PZT 50/50 (Pb₂ZrTiO₆) (P4/mmm), input structure: Cmmm, No. 65 by PBEsol => energy relative to the P4/mmm structure 0.00 meV/atom
GaAlSb₂ (gallium aluminum antimonide) (P3m1) by PBE+D3(BJ) => volume 28.9 Å³ per atom
FeCoSi₄ (iron cobalt silicide) (R3̄m), +2.4% biaxial (0001) strain at constant perpendicular cell length by PBE (remark: doubtful) => energy relative to the unstrained cell 17.57 meV/atom
lead selenide (PbSe) (Cmcm), [100] axis strained uniaxially by +2.4% by GFN1-xTB (tight binding) (remark: doubtful: it relaxed to a cell whose proportions differ from the given one's by over 8%; without LO-TO splitting) => highest zone-center phonon frequency 187 cm⁻¹
carbon (C) (Fd3̄m), [001] axis strained uniaxially by -1% by vdW-DF-cx => volume 5.7 Å³ per atom [observed: unstrained C (Fd-3m): volume 5.67 Å³/atom (303 K, diffraction)]
AlBNSb (Pmm2) by PW91 => density of states within about 0.2 eV of the Fermi level 0.261 states/eV per atom, mean Fermi velocity 6.974 10⁵ m/s
TaNbMo3 (R3m) by PET-OMat-S (machine-learned potential) => volume 16.7 Å³ per atom
MgV2O6 (C2/m), at 10 GPa by PBE => longest distance from V to its first shell of neighbours 2.161 Å, change in volume -15.55 %
TaNb₅N₆ (tantalum niobium nitride) (Cm), under biaxial strain of +3% in the (001) plane by PBE => computed band gap 0.00 eV
CoNiSi4 (P4/mmm), -1% biaxial strain in the (001) plane by PBEsol => lowest optical phonon at the zone centre (negative if imaginary) 190.7 cm⁻¹
hexagonal close-packed silver, +3% biaxial (0001) strain at constant perpendicular cell length by PBE+D3(BJ) => lowest optical phonon at the zone centre (negative if imaginary) 71.42 cm⁻¹
SnGeSi2O8 (P2/m) by PBE => hole mass (harmonic mean over directions) 1.467 m_e, energy relative to the Pmmm order -17.46 meV/atom
Pb₃Sn₂ZnS₆ (lead tin zinc sulfide) (P4mm), under 0.5 GPa pressure by HSEsol => computed smallest direct gap 0.535 eV
defect chalcopyrite cadmium thioaluminate, under 6 GPa pressure by WC => computed smallest direct gap 3.055 eV [observed: CdAl2S4 (I-4): optical gap 3.94 eV (assuming a direct transition, at 85 K, from optical transmittance and reflectance, on a single crystal)]
B5P3As2 (R3m), +3% uniaxial strain along [0001], other dimensions held by HSE06 => computed smallest direct gap 3.494 eV
Al₄PAs₃ (Pm) by PBEsol => density 3.389 g/cm³, mean distance to the nearest neighbour 2.416 Å, lattice constant a 6.523 Å, lattice constant b 3.972 Å, lattice constant c 6.877 Å, β of the conventional cell 90.00 °
CaH2O2 (P-3m1) by r2SCAN+rVV10 => volume 10.5 Å³ per atom [observed: volume 10.96 Å³/atom (298 K, diffraction)]
rutile-type iron(II) fluoride by r2SCAN => shear modulus (Hill average) 34.87 GPa, Young's modulus (Hill average) 94.85 GPa, largest spin moment on one atom 3.683 μB, Poisson's ratio (Hill average) 0.360, longitudinal speed of sound in a polycrystal 6.068 km/s [observed: ordered moment 4 μB (for Fe, 23 K)]
LuGaO₃ (lutetium gallium oxide) (P6₃/mmc) by MACE-MPA-0+D3(BJ) (machine-learned potential) (remark: without LO-TO splitting) => highest zone-center phonon frequency 684 cm⁻¹
B20 nickel monosilicide (P2₁3) by PBEsol => density of states within about 0.2 eV of the Fermi level 0.328 states/eV per atom
CdHgSe₂ (cadmium mercury selenide) (P3m1), under biaxial strain of -1.5% in the (112̄0) plane by PBEsol => energy relative to the unstrained cell 2.668 meV/atom, mean in-plane stress, positive in tension -0.925 GPa
CoPdNi₂Si₈ (cobalt palladium nickel silicide) (Cm), +1.6% biaxial (010) strain at constant perpendicular cell length by PBEsol => computed band gap 0.00 eV
Ba₂SrHf₃O₉ (barium strontium hafnium oxide) (P4/mmm) by PW91 => mean electron effective mass 0.47 electron masses
CsNbWO6 (Imma), +3% biaxial strain in the (100) plane by r2SCANh => computed smallest direct gap 3.944 eV
CdMg2Bi2 (P-3m1) by HSE06 => computed band gap 0.00 eV
MgZnSc₄O₈ (magnesium zinc scandium oxide) (F4̄3m) by PBE0 => computed band gap 6.11 eV
HgZnTe₂ (mercury zinc telluride) (P4̄m2) by PBEsol (remark: without LO-TO splitting) => highest zone-center phonon frequency 174 cm⁻¹
Zr-W-Mo compound ZrW₂Mo (P2/m) by RPBE => transverse speed of sound in a polycrystal 2.401 km/s, elastic Debye temperature 309.2 K
zinc blende ZnTe by HSE06 => computed smallest direct gap 2.005 eV [observed: band gap 2.26 eV (cubic, 300 K)]
sodium hexafluoroscandate (Na₃ScF₆) (Fm3̄m) by PBEsol => mean electron effective mass 0.60 electron masses
Ca3SiO (Imma), +2% biaxial strain in the (001) plane by PBE => lattice constant a 6.807 Å, lattice constant b 9.631 Å, lattice constant c 6.643 Å, density 2.506 g/cm³, mean distance to the nearest neighbour 2.531 Å, shortest distance from Ca to its first shell of neighbours 2.389 Å [observed: Ca3SiO (Imma): a = 6.668, b = 9.43, c = 6.668 Å (single crystal, 295 K, single-crystal XRD, on the paper's own axes)]
Ni6CSi2 (P-62m) by PBEsol => density 7.847 g/cm³, mean distance to the nearest neighbour 2.178 Å, lattice constant a 6.080 Å, lattice constant c 2.779 Å, mean distance from the C site to its 6 nearest neighbours 1.996 Å